Calculated properties

PBE gives Ba2GeO4 [I4/mmm] a density of 6.284 g/cm³, a mean distance to the nearest neighbour of 2.184 Å, a lattice constant a of 4.064 Å and a mean distance from the Ge site to its 6 nearest neighbours of 1.987 Å. When Ba2GeO4 (orthorhombic, Pnma) is measured, the density is 5.71 g/cm³.
PBE predicts that marcasite-type osmium diphosphide (under uniaxial strain of +1.6% in the [010] direction) has a volume of 15.1 Å³ per atom. In the lab, unstrained OsP2 (Pnnm) shows a volume of 14.64 Å³/atom (diffraction).
LDA gives orthorhombic ordered TaAs0.5P0.5 [Imm2] (biaxially strained by -0.75% in the (001) plane) a density of states within about 0.2 eV of the Fermi level of 0.141 states/eV per atom.
rev-vdW-DF2 gives orthorhombic lead tin sulfide (PbSnS2) [Pmc21] an energy relative to the Cm structure of -9.98 meV/atom.
LAK predicts that orthorhombic intermetallic MoAg [Cmmm] (biaxially strained by +2.4% in the (010) plane) has a density of states within about 0.2 eV of the Fermi level of 0.703 states/eV per atom and a mean Fermi velocity of 5.523 10⁵ m/s.
PET-OMat-S (machine-learned potential) predicts that Sr2AlTaO6 [P4/mmm] (+3.6% shear strain between [001] and [100]) has an energy relative to the unstrained cell of 5.473 meV/atom and a shear stress of 3.940 GPa.
PBE+D3(BJ) gives trigonal zirconium(IV) telluride (ZrTe2) [P-3m1] (fixed TiTe2 cell) a resistivity times mean free path, ρλ (in the basal plane) of 15.32 10⁻¹⁶ Ω m².
PET-OMat-S (machine-learned potential) gives luberoite (Pt5Se4) (biaxially strained by -4.5% in the (001) plane) a volume of 18.3 Å³ per atom. As measured, unstrained Pt5Se4 (P21/c) has a volume of 18.35 Å³/atom (diffraction).
r2SCAN gives monoclinic Al3GaIn2N3As3 [Cm] a volume of 18.0 Å³ per atom.
r2SCAN+D3(BJ) gives trigonal tellurium (+1.5% uniaxial deformation along [11-20], cell otherwise fixed) a calculated band gap of 0.34 eV. As measured, unstrained Te (P3221) has a band gap of 0.33 eV.
PBEsol gives CaSi6N8 [Imm2] a hole mass (harmonic mean over directions) of 1.510 m_e.
PBEsol gives rhombohedral hafnium zirconium titanium nitride (HfZr2Ti2N5) [R-3m] (under uniaxial strain of -1% in the [0001] direction) a volume of 10.7 Å³ per atom.
Tersoff (force field) predicts that Ge3Si5 [P3m1] (+1.8% shear strain between [1-100] and [11-20]) has an energy relative to the unstrained cell of 1.164 meV/atom and a shear stress of 0.986 GPa.
MACE-MPA-0 (machine-learned potential) predicts that tetragonal lanthanum yttrium aluminum oxide (LaYAl2O6) [P4/mmm] has a shear modulus (Hill average) of 123.3 GPa, a Young's modulus (Hill average) of 305.2 GPa, an elastic constant C11 of 333.6 GPa, an elastic constant C12 of 126.9 GPa, an elastic constant C13 of 122.1 GPa and an elastic constant C33 of 338.6 GPa.
PBEsol predicts that argutite (germanium oxide) (relaxed from the Pnnm structure) has a density of 6.143 g/cm³, a mean distance to the nearest neighbour of 1.885 Å, a lattice constant a of 4.426 Å, a lattice constant c of 2.887 Å and a shortest distance from Ge to another atom of 1.885 Å. When it is measured, the density is 6.239 g/cm³ (tetragonal, 298 K) and a = 4.396, c = 2.863 Å (tetragonal).
PET-OMat-S (machine-learned potential) predicts that MnSe [P63/mmc] (+1% uniaxial strain along [0001]) has a lowest optical phonon at the zone centre (negative if imaginary) of 124.4 cm⁻¹.